First-principles data

orthorhombic InKSb<sub>3</sub>P (Pnma), temperature: 300, bands: hse06, carriers: electrons, doping: 19 | phonons at Γ and the response to a field (r2SCAN) | static dielectric constant used in AMSET: 13.2 | effective polar optical phonon energy ħω_po: 17 meV
Hg3Cd2ZnP12 (C2221) | r2SCAN+rVV10 | mean atomic volume: 21.4 Å^3/atom
orthorhombic Rh<sub>3</sub>Li<sub>2</sub>Si<sub>5</sub> (Ibam) | r2SCAN | mean atomic volume: 15.0 Å^3/atom
Rb3Cu2MgF9 (Cmcm) | r2SCAN | ρ: 4.66 g/cm3 | E<sub>hull</sub> (compound itself excluded from the hull): 21 meV per atom | cohesive energy: 4.06 eV/atom
rhombohedral Rh<sub>3</sub>GaCo<sub>2</sub>S<sub>8</sub> (R-3m) | HSE06 | computed bandgap energy: 1.43 eV
trigonal PtSeS (P3m1), temperature: 600, bands: hse06, doping: 20 | Boltzmann transport at a constant relaxation time (r2SCAN's bands fitted to HSE06's, with spin-orbit coupling) | Seebeck coefficient at 600 K and a hole concentration of 10²⁰ cm⁻³ in the constant relaxation time approximation: 194 uV/K | hole conductivity effective mass m*<sub>c</sub> (p = 10²⁰ cm⁻³, T = 600 K): 0.64 m_e | Fermi surface complexity factor at 600 K for a hole concentration of 10²⁰ cm⁻³: 1.9 | (S²σ)_max for hole doping (CRTA, τ = 10 fs, T = 600 K): 22.7 μW/(cm K²) | best-axis power factor S²σ at optimal hole doping at 600 K for a relaxation time of 10 fs: 25.5 μW/(cm K²) | p-type power factor anisotropy at 600 K (best-axis peak over worst-axis value at the same doping): 1.4
rhombohedral Si<sub>2</sub>O<sub>3</sub>Br<sub>2</sub> (R3) | r2SCAN | modulus of rigidity: 14 GPa | Young's modulus of elasticity: 37 GPa
cubic palladium diarsenide (Pa-3) | r2SCAN | electrical resistivity of a square nanowire 8 nm wide at room temperature (r2SCAN): 109.7 micro-ohm cm
rhombohedral TaAlMg<sub>2</sub>O<sub>6</sub> (R3), temperature: 300 | Boltzmann equation in the hybrid HSE06 | directionally averaged HSE06 κ<sub>L</sub> at room temperature: 7.6 W/mK | lattice contribution to the thermal conductivity at room temperature, minimized over direction (Boltzmann equation, HSE06 hybrid functional): 6.95 W/mK | ratio of maximum to minimum directional lattice thermal conductivity at room temperature from the Boltzmann transport equation with HSE06: 1.15 | HSE06-BTE average phonon linewidth normalized by frequency at room temperature: 1.83 % | proportion of lattice thermal conductivity due to interband phonon tunnelling at room temperature (Boltzmann transport, HSE06): 5.00 %
cubic zinc orthotellurate (Ia-3) | r2SCAN | modulus of rigidity: 59 GPa | Young's modulus of elasticity: 157 GPa
monoclinic Pd<sub>9</sub>Sr<sub>2</sub>Sb<sub>3</sub> (C2/c) | r2SCAN | enthalpy of formation: -0.65 eV/atom
tetragonal AlCuAs<sub>4</sub> (P4<sub>1</sub>), (210) face | r2SCAN | E<sub>surf</sub>: 0.74 J m-2
NaAu (Fm-3m) | r2SCAN | computed bandgap energy: 1.29 eV
tetragonal SnBeP<sub>2</sub> (I-42d), carriers: electrons | full matrix elements in PBEsol, on HSE06's bands | μ<sub>e</sub> from full e–ph matrix elements: 310 cm²/Vs
trigonal Ga<sub>4</sub>In<sub>2</sub>O<sub>9</sub> (P-3c1) | r2SCAN | lattice contribution to the thermal conductivity along a at room temperature (Boltzmann transport, r2SCAN functional): 6.34 W/mK | phonon thermal conductivity along b at room temperature from r²SCAN Boltzmann transport calculations: 6.34 W/mK | lattice thermal conductivity along [001] at room temperature obtained by solving the BTE with r2SCAN force constants: 8.68 W/mK | cutoff MFP giving half of the total lattice thermal conductivity at room temperature by the BTE with the r2SCAN meta-GGA: 43.6 nm | isotropic average of the lattice thermal conductivity tensor at room temperature without isotopic disorder (phonon Boltzmann equation, r2SCAN meta-GGA): 7.19 W/mK | fractional four-phonon contribution to the inverse lifetime of heat-carrying phonons at room temperature from Boltzmann transport theory at the r2SCAN level: 7.0 %
cubic barium metatantalate (Fm-3m) | r2SCAN | ρ: 7.79 g/cm3 | E<sub>hull</sub> (compound itself excluded from the hull): 76 meV per atom | cohesive energy: 7.10 eV/atom [measured: BaTa2O6 (hexagonal, P6/mmm): density = 7.65 g/cm³ (experimental density)]
tetragonal RhSr<sub>2</sub> (I4/m), spin-orbit: if heavy | linear response in r2SCAN | λ: 0.24
rhombohedral TaHfN<sub>2</sub> (R-3m) | r2SCAN | modulus of rigidity: 159 GPa | Young's modulus of elasticity: 409 GPa
monoclinic Cd<sub>4</sub>Sb<sub>3</sub>As (P2<sub>1</sub>) | r2SCAN+rVV10 | ρ: 6.73 g/cm3 | E<sub>hull</sub> (compound itself excluded from the hull): 7 meV per atom | cohesive energy: 2.19 eV/atom
tetragonal Be<sub>4</sub>Mg<sub>2</sub>CO<sub>4</sub> (I4/mmm) | r2SCAN | enthalpy of formation: -1.99 eV/atom
monoclinic Lu<sub>2</sub>GeO<sub>5</sub> (C2/c) | r2SCAN | modulus of rigidity: 55 GPa | Young's modulus of elasticity: 136 GPa
Gd2HfO5 (Cmcm) | r2SCAN | computed bandgap energy: 4.25 eV
orthorhombic beryllium iodide (Fdd2) | r2SCAN | mean atomic volume: 37.8 Å^3/atom [measured: BeI2 (Ibam): volume = 34.29 Å³/atom (diffraction)]
monoclinic Cd<sub>3</sub>Hg<sub>3</sub>Cs<sub>4</sub>Te<sub>6</sub>S<sub>2</sub> (C2) | r2SCAN | net magnetization: 0.00 μB/atom
LiGaO2 (Pna21) | r2SCAN+U | mean atomic volume: 10.7 Å^3/atom [measured: volume = 10.75 Å³/atom (diffraction)]
Zr6NbN8 (P63/mmc) | r2SCAN | enthalpy of formation: -1.75 eV/atom
cubic AlInLi<sub>2</sub> (F-43m), (210) face | r2SCAN | workfunction: 3.80 eV
cubic NiMg (Fd-3m) | a learned potential, quasi-harmonic to first order, on a structure that the potential relaxed and DFT didn't | orientationally averaged coefficient of linear thermal expansion α at room temperature from a machine-learned interatomic potential: 14.3 ppm/K | mean linear thermal expansion coefficient from 300 to 1000 K predicted by a machine-learning potential: 15.2 ppm/K | MLIP-predicted mode-averaged Gruneisen parameter at room temperature: 1.34 | thermal pressure coefficient αK_T at room temperature (MLIP): 3.40 MPa/K | a-axis CTE at room temperature (MLIP): 14.3 ppm/K | α<sub>b</sub> (300 K, MLIP): 14.3 ppm/K
cubic radium telluride (Fm-3m), (210) face | r2SCAN+rVV10 | E<sub>surf</sub>: 0.52 J m-2
Pb2Mn3Se3Br4 (C2/m) | r2SCAN+U+rVV10 | net magnetization: 0.00 μB/atom
triclinic FeMnO<sub>3</sub> (P-1) | r2SCAN+U | net magnetization: 0.20 μB/atom
tetragonal PtSi<sub>2</sub> (P4/mmm) | r2SCAN | ρ: 8.61 g/cm3 | E<sub>hull</sub> (compound itself excluded from the hull): 437 meV per atom | cohesive energy: 5.02 eV/atom | DOS at the Fermi level: 0.31 per eV per atom